When Sr4ZrMn3O12 [Cmmm] is calculated with r²SCAN, the calculated lowest unoccupied minus highest occupied band energy on the Brillouin-zone sampling grid (can exceed the band gap, 0 if smaller than 0.1 eV) is 0.00 eV.
When Al2GaInO6 [Cm, No. 8] (-0.5% biaxial strain in the (001) plane) is calculated with PET-MAD-S 1.6 (machine-learned potential), the strain-induced change in total energy is 0.259 meV/atom and the average in-plane normal stress (+ tensile, − compressive) is -0.818 GPa.
We ran GGA-PBE on cubic TiSrO3 and found that its average volume per atom is 12.2 Å³/atom. When TiSrO3 (Pm-3m) is measured, the volume is 11.91 Å³/atom (diffraction).
We ran RPBE on a sheet of ScGe2SbS5 (remark: doubtful) and found that its electron affinity χ is 5.40 eV.